DFT results

Compound	Symmetry	Case	Method	Result	experiment
B2 MnNi	-	-	GGA-PBE	calculated density 7.602 g/cm³; ⟨d_NN⟩ 2.526 Å; a-axis length 2.917 Å; average Mn-site bond length (12 nearest neighbors) 2.657 Å	a = 2.98 Å (diffraction)
MgAu2	I4/mmm	-	r²SCAN	calculated density 13.21 g/cm³; ⟨d_NN⟩ 2.817 Å; a-axis length 3.436 Å; unit cell dimension c 8.908 Å; average Mg-site bond length (14 nearest neighbors) 3.024 Å	-
lanthanum ferrite	P-3m1	-	GGA-PBEsol	calculated density 6.275 g/cm³; ⟨d_NN⟩ 2.172 Å; a-axis length 3.690 Å; unit cell dimension c 10.89 Å; average Fe-site bond length (4 nearest neighbors) 2.099 Å	LaFeO3 (orthorhombic perovskite, Pbnm, Pnma): density 6.705 g/cm³ (powder, XRD Rietveld refinement)
PtGeO2	R-3m	-	GGA-PBEsol	calculated density 10.21 g/cm³; ⟨d_NN⟩ 2.033 Å; a-axis length 3.006 Å; unit cell dimension c 18.69 Å; average Ge-site bond length (6 nearest neighbors) 2.048 Å	-
ordered GaSe0.75S0.25	P3m1	-	PBE+D3(BJ)	calculated density 4.804 g/cm³; ⟨d_NN⟩ 2.434 Å; a-axis length 3.723 Å; unit cell dimension c 15.78 Å; average Ga-site bond length (4 nearest neighbors) 2.442 Å	-
GaAgLa2Sb4	P-4m2	-	GGA-PBE	calculated density 7.152 g/cm³; ⟨d_NN⟩ 3.111 Å; a-axis length 4.464 Å; unit cell dimension c 10.98 Å; average Ga-site bond length (8 nearest neighbors) 3.074 Å	-
yttrium oxyiodide	P4/nmm	-	PBE+D3(BJ)	calculated density 5.522 g/cm³; ⟨d_NN⟩ 2.612 Å; a-axis length 3.914 Å; unit cell dimension c 9.099 Å; average Y-site bond length (4 nearest neighbors) 2.242 Å	a = 3.92 Å
Cd2LaGe2	P-3m1	-	GGA-PBEsol	calculated density 6.994 g/cm³; ⟨d_NN⟩ 2.780 Å; a-axis length 4.453 Å; unit cell dimension c 7.037 Å; average Cd-site bond length (4 nearest neighbors) 2.733 Å	-
LuCeB6C6	R3m	-	GGA-PBEsol	calculated density 5.731 g/cm³; ⟨d_NN⟩ 1.650 Å; a-axis length 6.007 Å; unit cell dimension c 12.57 Å; average Ce-site bond length (6 nearest neighbors) 2.583 Å	-
BiCuLi2	Fm-3m	-	GGA-PBEsol	calculated density 7.241 g/cm³; ⟨d_NN⟩ 2.773 Å; a-axis length 6.405 Å; average Bi-site bond length (8 nearest neighbors) 2.773 Å	-
In3P2As	Pmn21	-	r²SCAN	calculated density 5.004 g/cm³; ⟨d_NN⟩ 2.569 Å; a-axis length 4.224 Å; unit cell dimension b 12.68 Å; unit cell dimension c 5.962 Å	-
SnPbCa2O6	P4/mmm	-	GGA-PBEsol	calculated density 6.008 g/cm³; ⟨d_NN⟩ 2.203 Å; a-axis length 5.811 Å; unit cell dimension c 4.109 Å; average Ca-site bond length (12 nearest neighbors) 2.906 Å	-
Sn2In2Pd	I4mm	-	GGA-PBEsol	calculated density 8.391 g/cm³; ⟨d_NN⟩ 3.017 Å; a-axis length 3.272 Å; unit cell dimension c 21.20 Å; average Pd-site bond length (14 nearest neighbors) 3.144 Å	-
AgCu	Pm-3m	-	GGA-PBEsol	calculated density 10.16 g/cm³; ⟨d_NN⟩ 2.630 Å; a-axis length 3.037 Å; average Ag-site bond length (8 nearest neighbors) 2.630 Å	AgCu (amorphous): density 9.75 g/cm³ (metallic glass)
antifluorite silver telluride	-	-	GGA-PBE	calculated density 7.484 g/cm³; ⟨d_NN⟩ 2.914 Å; a-axis length 6.729 Å; average Te-site bond length (8 nearest neighbors) 2.914 Å	density 8 g/cm³ (β, cubic, X-ray), a = 6.58 Å (β, cubic)
Nb3Hf2N5	I4/mmm	-	GGA-PBEsol	calculated density 10.79 g/cm³; ⟨d_NN⟩ 2.190 Å; a-axis length 3.117 Å; unit cell dimension c 22.35 Å; average Nb-site bond length (6 nearest neighbors) 2.229 Å	-
vacancy-ordered double perovskite Cs2TeCl6	Fm-3m	-1% biaxial strain in the (001) plane	GGA-PBEsol	calculated density 3.594 g/cm³; ⟨d_NN⟩ 2.789 Å; shortest center-to-vertex distance in the Cl coordination polyhedron 2.542 Å; distance from Cl to its farthest first-shell neighbor 2.547 Å; strain along the (001) plane normal 0.912 %	unstrained Cs2TeCl6 (K2PtCl6 type, Fm-3m): density 3.49 g/cm³ (298 K, pycnometry in toluene)
Ta5MoC3N3	Imm2	-	GGA-PBEsol	calculated density 13.02 g/cm³; ⟨d_NN⟩ 2.076 Å; a-axis length 5.800 Å; unit cell dimension b 9.063 Å; unit cell dimension c 5.235 Å; average Mo-site bond length (3 nearest neighbors) 2.028 Å	-
BaPbHf2O6	P4/mmm	-	GGA-PBE	calculated density 9.085 g/cm³; ⟨d_NN⟩ 2.256 Å; a-axis length 4.178 Å; unit cell dimension c 8.350 Å; average Hf-site bond length (6 nearest neighbors) 2.089 Å	-
rutile-type tantalum dioxide	-	-	GGA-PBE	calculated density 9.839 g/cm³; ⟨d_NN⟩ 2.023 Å; a-axis length 4.999 Å; unit cell dimension c 2.876 Å; average Ta-site bond length (6 nearest neighbors) 2.065 Å	density 10 g/cm³ (tetragonal, 298 K), a = 4.709, c = 3.065 Å (tetragonal)
cubic perovskite lead metastannate	Pm-3m	-	GGA-PBE	calculated density 8.857 g/cm³; ⟨d_NN⟩ 2.232 Å; a-axis length 4.123 Å; average Sn-site bond length (6 nearest neighbors) 2.062 Å	PbSnO3 (phase not stated): density 8.1 g/cm³
Sn2Ag3Ni3	Pmm2	-	GGA-PBEsol	calculated density 10.03 g/cm³; ⟨d_NN⟩ 2.664 Å; a-axis length 4.418 Å; unit cell dimension b 5.616 Å; unit cell dimension c 4.920 Å; average Ag-site bond length (12 nearest neighbors) 2.805 Å	-
ordered W0.5Mo0.5PI	P-6m2	-	PBE+D3(BJ)	calculated density 8.479 g/cm³; ⟨d_NN⟩ 2.611 Å; a-axis length 3.327 Å; unit cell dimension c 12.16 Å; average I-site bond length (3 nearest neighbors) 2.796 Å	-
rock-salt lithium hydride	-	-	GGA-PBEsol	calculated density 0.842 g/cm³; ⟨d_NN⟩ 1.986 Å; a-axis length 3.973 Å; average Li-site bond length (6 nearest neighbors) 1.986 Å	density 0.78 g/cm³ (relative density), a = 4.093 Å (rock-salt)